- Cs₂SnI₆(111) surface in Fm3̄m, slab thickness = 20.0 Å: r2SCAN ionization potential 5.84 eV [lab value: Cs2SnI6 (Fm-3m): ionisation energy 5.94 eV (powder, 300 K, UPS)]
- CsLiTeO₄(100) surface in I4̄, slab thickness = 6.0 Å: PBE ionization potential 6.28 eV